How well do first-principles methods describe C6H12ClNO2 (P21)?

### Volume
| source | value | notes |
|---|---|---|
| lab | 9.16 Å³/atom | 173 K, diffraction |
| r2SCAN+rVV10 | 8.66 Å³/atom | calculated |